First-principles data

Compound & Symmetry & Method & Result & measured \\
\hline
hexagonal TaFe$_{2}$ & P6$_{3}$/mmc, hexagonal & B3LYP & atomic volume 14 A^3/atom & - \\
orthorhombic perovskite strontium metaplumbate & - & MS2 & formation enthalpy -1.8 eV atom⁻¹ & formation enthalpy = -949.4 kJ/mol (powder, 298.15 K, isoperibol solution calorimetry in 6M HCl) \\